Computed values

1. CaZn2S2Se (Imm2): PBEsol calculated density 3.742 g/cm^3, mean NN distance 2.399 Å, lattice constant a 3.981 Å, lattice parameter b 12.77 Å, lattice parameter c 5.481 Å, average of the 4 shortest interatomic distances from the Ca site 2.751 Å
2. C1 Mo1 N1 Ti3 (#44), +1.5% [010] uniaxial strain: PBEsol D(E) averaged from about 0.2 eV below to about 0.2 eV above EF 0.456 states/eV per atom, strain energy Es 2.731 meV atom⁻¹, σ (uniaxial, tension positive) 4.984 GPa
3. Ag1 Cl6 Cs2 Sb1 (#139): PBEsol lattice constant a 7.474 Å, lattice parameter c 10.56 Å, calculated density 3.987 g/cm^3, mean NN distance 2.858 Å
4. antiperovskite Sc3BPb: r2SCAN mean atomic volume 20.5 Å^3/atom; vs lab value: volume = 19.75 Å³/atom (diffraction)
5. CdZnTe2 (R3m), -1.2% biaxial strain in the (0001) plane: PET-OMat-S (machine-learned potential) strain energy Es 2.267 meV atom⁻¹, mean in-plane stress (negative in compression) -0.929 GPa
6. Hf1 O6 Pb2 Ti1 (#25), +2% [010] uniaxial strain: PBEsol lattice constant a 4.001 Å, lattice parameter b 8.094 Å, lattice parameter c 4.143 Å, calculated density 9.119 g/cm^3, mean NN distance 2.049 Å, min. Ti–1NN distance 1.774 Å
7. S1 Se1 Zn2 (#156), -1.5% equibiaxial strain in (0001): PBE static dielectric constant 9.6
8. Sn2SbAuTe5 (P3m1): LDA calculated electronic band gap 0.00 eV
9. Ni1 V2 (#225): PBE D(E) averaged from about 0.2 eV below to about 0.2 eV above EF 1.939 states/eV per atom, average Fermi velocity 2.291 10⁵ m/s, C11 186.1 GPa, C12 143.8 GPa, C44 -5.09 GPa
10. Na2TaNbO6 (P4/mmm): PBE (remark: doubtful) hole effective mass (harmonic mean over directions) 1.649 mₑ
11. Ir1 Pt3 Si4 (#6): PBE D(E) averaged from about 0.2 eV below to about 0.2 eV above EF 0.246 states/eV per atom
12. Ge1 Mg2 O6 Si1 (#9), under uniaxial strain of +3.6% in the [010] direction, other dimensions fixed: SevenNet-l3i5 (machine-learned potential) strain energy Es 5.680 meV atom⁻¹, σ (uniaxial, tension positive) 4.039 GPa
13. O8 Si1 Sn1 Zn4 (#82), at the lattice parameters of Zn4GeSiO8: HSE06@PBE calculated electronic band gap 3.80 eV
14. F4 Sn1 (#139), -0.8% equibiaxial strain in (001): LDA calculated electronic band gap 3.49 eV
15. Ir1 Ru2 (#15): optB88-vdW E_f -0.05 eV/atom
16. Mg3Si2GeP6 (P31m): LAK (remark: doubtful: the gap is so narrow that the bands may be crossed or inverted) calculated direct gap Eg,dir 0.055 eV